Calculations on rhombohedral NaAgF₆ (sodium silver fluoride) (R3̄m) (1.5 GPa) with AM05 (remark: without LO-TO splitting) yield an ω_max(Γ) of 596 cm⁻¹.
Calculations on tetragonal ordered ZnS₀.₅Se₀.₅ (I4₁/amd) (2 GPa) with GGA-PBEsol (remark: without LO-TO splitting) yield an ω_max(Γ) of 275 cm⁻¹.
With r²SCAN, we obtain for tetragonal Mo₂Si (molybdenum silicide) (I4/mcm) (remark: without LO-TO splitting) an ω_max(Γ) of 475 cm⁻¹.
With HSE, we obtain for C15 TiCo₂ (Fd3̄m) (+1.8% shear deformation between [001] and [110]) (remark: without LO-TO splitting) an ω_max(Γ) of 389 cm⁻¹.
Calculations on monoclinic Cu₂InGaO₄ (copper indium gallium oxide) (P2/m) with r²SCAN (remark: without LO-TO splitting) yield an ω_max(Γ) of 696 cm⁻¹.
Calculations on L12 TaCo3 (Pm-3m) (+2.4% biaxial strain in the (111) plane, other dimensions held) with PET-MAD-S 1.6 (machine-learned potential) (remark: without LO-TO splitting) yield an ω_max(Γ) of 245 cm⁻¹.
Calculations on rhombohedral Be₂Cd₂S₃Te (R3m) with PET-OMat-S (machine-learned potential) (remark: without LO-TO splitting) yield an ω_max(Γ) of 589 cm⁻¹.
With r²SCAN, we obtain for tetragonal Ta-Pd compound Ta₃Pd₂ (I4/mmm) (+2% (001) biaxial strain) (remark: without LO-TO splitting) an ω_max(Γ) of 179 cm⁻¹.
Calculations on tetragonal AlNbO₄ (aluminum niobium oxide) (I4₁md) (+1.5% shear deformation between [001] and [100]) with GGA-PBEsol (remark: without LO-TO splitting) yield an ω_max(Γ) of 847 cm⁻¹.
When Cu2CdGeS4 (Pmn21) is measured, the highest zone-centre phonon is 388 cm⁻¹ (powder, 295 K, micro-Raman). With rev-vdW-DF2, we obtain for kesterite Cu2CdGeS4 (I-4) (remark: without LO-TO splitting) an ω_max(Γ) of 330 cm⁻¹.
With PET-MAD-S 1.6 (machine-learned potential), we obtain for PbSn5S6 (C2/m) (remark: without LO-TO splitting) an ω_max(Γ) of 221 cm⁻¹.
Calculations on trigonal BaSrCu₂P₂ (barium strontium copper phosphide) (P3̄m1) with PET-OMAD-S (machine-learned potential) (remark: without LO-TO splitting) yield an ω_max(Γ) of 254 cm⁻¹.
Calculations on L12 PdCu3 (Pm-3m) (at 1.5 GPa) with LDA (remark: without LO-TO splitting) yield an ω_max(Γ) of 264 cm⁻¹.
With PET-OMat-S (machine-learned potential), we obtain for K2NiF4-type Ca2SiO4 (I4/mmm) (-1% biaxial strain in the (100) plane) (remark: without LO-TO splitting) an ω_max(Γ) of 735 cm⁻¹.
With GGA-PBEsol, we obtain for rhombohedral CaBi₂HfO₆ (calcium bismuth hafnium oxide) (R3) (6 GPa) (remark: without LO-TO splitting) an ω_max(Γ) of 671 cm⁻¹.
With PET-OMAD-S (machine-learned potential), we obtain for monoclinic Hf₂HgI₂Br₂ (C2/m) (remark: without LO-TO splitting) an ω_max(Γ) of 190 cm⁻¹.
Calculations on cubic NiGe (nickel germanide) (P2₁3) with SevenNet-0 (machine-learned potential) (remark: without LO-TO splitting) yield an ω_max(Γ) of 243 cm⁻¹.
Calculations on rhombohedral In₂B₃AsBi₄ (R3m) with r²SCAN (remark: without LO-TO splitting) yield an ω_max(Γ) of 595 cm⁻¹.
With r²SCAN, we obtain for monoclinic SnSi₄Ge₂C (Cm) (remark: without LO-TO splitting) an ω_max(Γ) of 713 cm⁻¹.
With SevenNet-l3i5 (machine-learned potential), we obtain for orthorhombic K₂SrCdBiSb (I2₁2₁2₁) (at the lattice parameters of K₂CaCdBiSb) (remark: without LO-TO splitting) an ω_max(Γ) of 144 cm⁻¹.
Calculations on cubic In₄SbBi₃ (P4̄3m) with GGA-PBEsol (remark: without LO-TO splitting) yield an ω_max(Γ) of 158 cm⁻¹.
Calculations on MnPd2In (Fm-3m) (-0.75% biaxial strain in the (001) plane) with r²SCAN (remark: without LO-TO splitting) yield an ω_max(Γ) of 184 cm⁻¹.
Calculations on monoclinic Bi₂OTe₂ (C2/m) with SevenNet-0+D3(BJ) (machine-learned potential) (remark: without LO-TO splitting) yield an ω_max(Γ) of 469 cm⁻¹.
Calculations on rhombohedral RbK₂LaBr₆ (rubidium potassium lanthanum bromide) (R3) (at the lattice parameters of RbK₂LaI₆) with r²SCAN (remark: without LO-TO splitting) yield an ω_max(Γ) of 144 cm⁻¹.